First-principles data

monoclinic ZrO2 (P21/c), at 15 GPa | HSE03 | calculated band-gap energy: 5.65 eV; vs observed: ZrO2 (P21/c) at ambient pressure: band gap 5.5 eV